First-principles data

compound & space group & system & theory & remark & result & experimental value \\
\hline
CaAu2As2 & I4/mmm & - & DFT-r2SCAN & - & ρ$_{calc}$ 9.165 g/cm³; mean nearest-neighbour (NN) spacing 2.753 Å; unit cell dimension a 4.216 Å; c-axis lattice parameter 11.90 Å; average Au-site bond length (8 nearest neighbors) 2.844 Å & - \\
Cs$_2$PdSe$_2$ & Immm & - & DFT-PBEsol & doubtful & static relative permittivity 10.3 & - \\
galena (lead sulphide) & Fm-3m & - & PET-OMAD-S (machine-learned potential) & - & K$_0$ 53 GPa & bulk modulus = 51 GPa (alpha, rock salt (B1), angle-dispersive powder XRD in DAC) \\
Co$_2$GeLaSi & I4mm & - & PET-OMat-S (machine-learned potential) & - & G$_{VRH}$ 62.02 GPa; VRH Young's modulus 156.0 GPa; elastic tensor component C$_{11}$ 196.2 GPa; elastic tensor component C$_{12}$ 64.58 GPa; elastic tensor component C$_{13}$ 83.39 GPa; elastic tensor component C$_{33}$ 125.5 GPa & - \\
FeB-type manganese monoboride & - & - & r2SCAN+rVV10 & - & density of states within about 0.2 eV of the Fermi energy 0.213 states/eV per atom; spin polarization ratio near the Fermi energy -20.92 %; largest local spin magnetic moment μ$_{spin}$ 2.224 μB & - \\
AgGaTe$_3$Zn & Cm & - & DFT-PBEsol & - & K$_0$ 49 GPa & - \\
HfZrSe3Te & P3m1 & - & r2SCAN+rVV10 & - & lowest zone-center optical phonon frequency (negative if imaginary) 22.68 cm⁻¹ & - \\
MgSe$_3$Zn$_2$ & P-3m1 & - & DFT-PBEsol & - & calculated band gap E$_g$ 0.00 eV & - \\
CoCu$_4$Nb & F-43m & - & SevenNet-0 (machine-learned potential) & - & isotropic aggregate V$_P$ 4.647 km s⁻¹; polycrystalline transverse sound velocity 2.018 km s⁻¹; θ$_D$^el 291.7 K & - \\
Cs4TeHI & I4mm & - & PET-MAD-S 1.6+D3(BJ) (machine-learned potential) & - & K$_0$ 12 GPa & - \\
CSi$_2$W$_2$Y & P4/mmm & - & DFT-PBEsol & - & density of states within about 0.2 eV of the Fermi energy 0.425 states/eV per atom; G$_{VRH}$ 97.71 GPa; VRH Young's modulus 252.3 GPa; elastic tensor component C$_{11}$ 469.6 GPa; elastic tensor component C$_{12}$ 80.23 GPa; elastic tensor component C$_{13}$ 104.1 GPa & - \\
Ba2Sr2Ca4Si3Ge & I4mm & - & DFT-PBEsol & - & elastic tensor component C$_{44}$ 12.96 GPa; Poisson's ratio (Hill) 0.272; isotropic aggregate V$_P$ 4.098 km s⁻¹; polycrystalline transverse sound velocity 2.292 km s⁻¹; θ$_D$^el 240.7 K & - \\
NScSnZr & P-3m1 & - & DFT-r2SCAN & - & intrinsic resistivity at 300 K 21.7 μΩ-cm & - \\
BeCa3O4 & I-42m & - & MACE-MPA-0 (machine-learned potential) & doubtful: it relaxed to a cell whose proportions differ from the given one's by over 8% & elastic tensor component C$_{11}$ 193.1 GPa; elastic tensor component C$_{12}$ 62.49 GPa; elastic tensor component C$_{13}$ 80.29 GPa; elastic tensor component C$_{33}$ 54.24 GPa; elastic tensor component C$_{44}$ 42.68 GPa & - \\
Na$_2$Se$_5$ & C2/m & - & DFT-PBEsol & doubtful: the gap is so narrow that the bands may be crossed or inverted & calculated E$_g$ (direct) 0.506 eV & - \\
Cl$_6$LaRb$_3$ & R-3 & - & SevenNet-0 (machine-learned potential) & without LO-TO splitting & highest phonon wavenumber at q = 0 (without LO–TO splitting) 232 cm⁻¹ & - \\
Ru2Rh & I4/mmm & - & DFT-HSE06 & - & calculated band gap E$_g$ 0.00 eV & - \\
Ge2PtS2Te & P3m1 & - & DFT-HSE06 & - & density of states within about 0.2 eV of the Fermi energy 0.521 states/eV per atom & - \\
As$_3$GaP$_2$Sb$_4$ & I-4m2 & - & DFT-PBEsol & - & volume per atom 27.1 Å3/atom & - \\
Al2Ga2SiO8 & C2/m & - & DFT (LDA) & doubtful: it includes the strain energy of another functional's geometry & formation enthalpy -2.91 eV per atom & - \\
magnesium thioaluminate (MgAl$_2$S$_4$) & R-3m & - & PET-MAD-S 1.6+D3(BJ) (machine-learned potential) & - & formation enthalpy -1.46 eV per atom & - \\
YPd2Al & P63/mmc & +3.38% shear strain between [11-20] and [1-100] & vdW-DF-cx & - & density of states within about 0.2 eV of the Fermi energy 0.548 states/eV per atom; strain energy 2.496 meV per atom; shear stress τ 1.309 GPa & - \\
Be$_4$O$_3$Te & P-43m & - & MACE-MPA-0 (machine-learned potential) & - & max. Γ phonon freq. (computed cell) 619.8 cm⁻¹ & - \\
Ba$_2$CuIr & R3m & (0001) biaxial strain, ε = +1.5% & DFT-PBEsol & - & density of states within about 0.2 eV of the Fermi energy 0.442 states/eV per atom; average electron speed at the Fermi level 2.745 10⁵ m/s; strain energy 4.591 meV per atom; avg. in-plane stress (+ = tension) 1.445 GPa & - \\
ordered Mg$_{0.5}$Hg$_{0.5}$O & R-3m & pressure: 4 GPa & MS0 & - & calculated E$_g$ (direct) 2.655 eV & - \\
PtRhZr & P6$_3$/mmc & - & HSE12s & - & density of states within about 0.2 eV of the Fermi energy 0.483 states/eV per atom & - \\
ordered Cs$_{0.5}$Na$_{0.5}$H & R3m & - & DFT-r2SCAN & without LO-TO splitting & highest phonon wavenumber at q = 0 (without LO–TO splitting) 816 cm⁻¹ & - \\
TaAl3 & Pm-3m & - & OFR2 & - & volume per atom 15.5 Å3/atom & TaAl3 (I4/mmm): volume = 15.75 Å³/atom (293 K, diffraction) \\
NbPt & P4/mmm & cell parameters taken from NbRh & DFT-PBEsol & without LO-TO splitting & highest phonon wavenumber at q = 0 (without LO–TO splitting) 223 cm⁻¹ & - \\
HfLiPbRh & F-43m & - & B1WC & - & calculated E$_g$ (direct) 2.243 eV & - \\
Mg6CdO7 & I4/mmm & - & DFT-r2SCAN & - & ρ$_{calc}$ 4.390 g/cm³; mean nearest-neighbour (NN) spacing 2.078 Å; unit cell dimension a 3.050 Å; c-axis lattice parameter 30.11 Å; average Cd-site bond length (6 nearest neighbors) 2.231 Å & - \\
Rb$_2$S$_4$SnSr & I-42m & cell parameters taken from K$_2$SrSnS$_4$ & DFT-r2SCAN & without LO-TO splitting & highest phonon wavenumber at q = 0 (without LO–TO splitting) 335 cm⁻¹ & - \\